First-principles data

[DFT-r2SCAN] triclinic technetium ruthenium antimonide Tc5RuSb in P-1, no. 2: heat of formation = 0.02 eV atom⁻¹
[DFT-r2SCAN] ZnRu2O5 in Pmn21: heat of formation = -1.27 eV atom⁻¹
[DFT-r2SCAN] LaScN2 in P4/nmm: heat of formation = -1.70 eV atom⁻¹
[DFT-r2SCAN] tetragonal Cu5Mn2Ba2Ge2As2 in I4/mmm, no. 139: heat of formation = -0.42 eV atom⁻¹
[r2SCAN+U] triclinic nickel molybdenum oxide Ni2MoO6 in P-1, no. 2: heat of formation = -1.39 eV atom⁻¹
[DFT-r2SCAN] tetragonal tungsten manganese silicide W4MnSi3 in I4/mcm, no. 140: heat of formation = -0.21 eV atom⁻¹
[DFT-r2SCAN] hexagonal protactinium iridium boride PaIr3B2 in P6/mmm, no. 191: heat of formation = -0.71 eV atom⁻¹
[DFT-r2SCAN] tetragonal cobalt boride Co3B2 in P4/mbm, no. 127: heat of formation = -0.11 eV atom⁻¹
[DFT-r2SCAN] zinc-blende MnSe: heat of formation = -0.94 eV atom⁻¹ [measured: MnSe (Fm-3m): formation enthalpy = -160 kJ/mol (powder, vapour decomposition)]
[r2SCAN+U] monoclinic Cu2O4Se in Cc, no. 9: heat of formation = -0.80 eV atom⁻¹
[r2SCAN+rVV10] trigonal tin selenide Sn2Se7 in P-31m, no. 162: heat of formation = -0.23 eV atom⁻¹
[r2SCAN+U] tetragonal cobalt gallium niobium oxide CoGaNbO6 in P4_2nm, no. 102: heat of formation = -1.99 eV atom⁻¹
[r2SCAN+U] Cu6CoMo4O16 in F-43m: heat of formation = -1.28 eV atom⁻¹
[DFT-r2SCAN] tetragonal AuCu5Li6As2OCl2 in P4/mmm, no. 123: heat of formation = -0.97 eV atom⁻¹
[r2SCAN+rVV10] tetragonal magnesium scandium nitride MgScN in P4/nmm, no. 129: heat of formation = -1.36 eV atom⁻¹
[DFT-r2SCAN] orthorhombic barium yttrium germanide BaYGe2 in Cmcm, no. 63: heat of formation = -0.79 eV atom⁻¹